When NiAs-type manganese selenide [P6_3/mmc] is calculated with HSE06+D3, the largest atomic moment is 4.40 μB, the magnetisation is 0.00 T and the lead of parallel spins over the best other order is -161 meV per magnetic atom.
When LiZnCrF6 [P42nm] is calculated with r2SCAN+U (remark: the magnetic order is undecided), the largest atomic moment is 2.42 μB, the magnetisation is 0.36 T and the lead of parallel spins over the best other order is 0.0 meV per magnetic atom.
We ran r2SCAN+rVV10 on MnBr3 [R3] and found that its largest atomic moment is 4.35 μB, its magnetisation is 0.43 T and its lead of parallel spins over the best other order is 10.5 meV per magnetic atom.
We ran DFT-PBEsol on PtZrMg [F-43m] and found that its largest atomic moment is 0.22 μB, its magnetisation is 0.10 T and its size of the spin polarisation at Fermi level is 18 %.
When VNaO2 [R-3m] is calculated with r2SCAN+U (remark: the magnetic order is undecided), the largest atomic moment is 1.52 μB and the magnetisation is 0.00 T. Experiment gives VNaO2 (C2/m) an ordered moment of 0.98 μB (powder, for V).
We ran DFT (r2SCAN) on YCaN3 [Cm] and found that its largest atomic moment is 0.24 μB, its magnetisation is 0.00 T and its lead of parallel spins over the best other order is -47 meV per magnetic atom.
When NiCoP [F-43m] is calculated with DFT (r2SCAN), the largest atomic moment is 0.75 μB, the magnetisation is 0.00 T, the size of the spin polarisation at Fermi level is 0.0 % and the lead of parallel spins over the best other order is -19 meV per magnetic atom.
When Co3ZrB2 [P6/mmm] is calculated with DFT (r2SCAN), the largest atomic moment is 0.05 μB, the magnetisation is 0.04 T and the size of the spin polarisation at Fermi level is 12 %.